DFT results

According to DFT (PBEsol), PdCo3(100) surface (space group #44) (slab thickness = 6.4 Å) has a magnetic moment per atom of 1.49 Bohr magnetons per atom.
At the DFT (PBE) level, Ga2BP3 (space group #6) shows a hole effective mass (harmonic mean over directions) of 0.238 m₀.
According to DFT (PBEsol), ScLiTe2(11-20) surface (space group #160) (slab thickness = 6.9 Å) has a specific surface energy of 0.41 J m-2.
According to PET-MAD-S 1.6 (machine-learned potential), AlGa2PAs2 (space group #44) has an arithmetic mean of the Voigt and Reuss shear moduli of 42.61 GPa, a Young's modulus (Voigt–Reuss–Hill average) of 105.9 GPa, a polycrystalline Poisson's ratio ν (Hill average) of 0.243, a Vickers hardness HV from an empirical formula of 6.434 GPa, a longitudinal wave speed cL in a polycrystal of 5.362 km/s and a transverse acoustic velocity vT in polycrystalline form of 3.124 km/s.
At the r2SCAN meta-GGA level, Zn4CaSrP4 (space group #12) shows an average volume per atom of 19.8 Å^3/atom.
At the DFT-LDA level, NiRu3(110) surface (space group #36) (slab thickness = 13.5 Å) (remark: doubtful: it includes the strain energy of another functional's geometry) shows a specific surface energy of 3.79 J m-2.
At the DFT (PBEsol) level, the (010) surface of TiPtSi2 (space group Pmn21) (10.9 Å film) shows a specific surface energy of 1.80 J m-2.
In the lab, InAs (wurtzite, P63mc) shows a band gap of 0.44 eV (nanostructure, 300 K, polarized photocurrent spectroscopy). According to DFT (PBEsol), WZ InAs(11-20) surface (slab thickness = 12.9 Å) has a calculated Eg (direct) of 0.702 eV.
According to DFT (PBE), YLa(11-20) surface (space group #160) (slab thickness = 3.7 Å) has a work function φ of 2.75 eV.
According to DFT-LDA, a free-standing 2D crystal of SnCuS2 (space group #99) (3L) (remark: doubtful) has a work function φ of 5.84 eV.
According to DFT (PBE), BAlP2 (space group #156) has a cell length a of 3.520 angstrom and a cell parameter along the c axis of 6.018 angstrom.
At the r2SCAN meta-GGA level, Mn substituting for V in V2N3 (space group P-3m1) (1 in 14) (remark: doubtful) shows an electronic DOS in a window of about ±0.4 eV centered on the Fermi energy of 0.440 states/eV per atom.
At the DFT (PBE) level, a neutral Li interstitial defect in ZrTe2 (space group #164) (27-atom simulation cell) shows an electronic DOS in a window of about ±0.4 eV centered on the Fermi energy of 0.353 states/eV per atom.
According to MS2, Ga3P2As (space group #119) (remark: doubtful: it includes the strain energy of another functional's geometry) has a ΔHf of -0.38 eV atom⁻¹.
At the SevenNet-l3i5 (machine-learned potential) level, a neutral F interstitial defect in Zr3Si3N8 (space group #146) (pure-element reservoirs, 28-atom supercell) shows an E_form of -2.00 eV.
At the r2SCAN meta-GGA level, the (11-20) surface of NaBiS2 (space group R-3m) (4.0 Å film) shows an ionisation energy of 5.05 eV.
According to rev-vdW-DF2, TiHfO4(010) surface (space group #18) (slab thickness = 7.6 Å) (remark: doubtful: it includes the strain energy of another functional's geometry) has a specific surface energy of 1.55 J m-2.
At the SevenNet-0+D3(BJ) (machine-learned potential) level, SnPbSr3Ba3O2 (space group #115) shows a B0 of 43 GPa.
At the DFT (PBE) level, a free-standing 2D crystal of PbSe shows an ionisation energy of 4.50 eV.
At the DFT (PBEsol) level, a neutral vacancy on the As sublattice in ZnSiAsSb (space group #160) (28-atom simulation cell) shows an electronic DOS in a window of about ±0.4 eV centered on the Fermi energy of 0.159 states/eV per atom.
According to DFT (PBEsol), PdIrGe(100) surface (space group #129) (slab thickness = 3.8 Å) has an avg. NN distance rNN of 2.502 angstrom, a slab thickness between the outermost nuclei of 2.098 angstrom and a shortest interatomic distance of 2.498 angstrom.
According to DFT (PBE), Zn on the Ga site in monoclinic GaInO3 (space group #12) (1/6 substitution) has a cell length a of 13.28 angstrom, a b of 3.284 angstrom, a cell parameter along the c axis of 6.076 angstrom, an average of the 4 shortest interatomic distances from the doping site of 1.965 angstrom and a relative change in volume per atom of 0.917 %.
According to DFT (PBE), KRbH2(11-20) surface (space group #166) (slab thickness = 8.3 Å) has a conduction band minimum below the vacuum level of 0.96 eV.
According to GFN1-xTB (tight binding), Ga substituting for Si (site 2 of 6) in Si6C5Ge (space group Cm) (5.56% Ga) has an electronic DOS in a window of about ±0.4 eV centered on the Fermi energy of 0.108 states/eV per atom.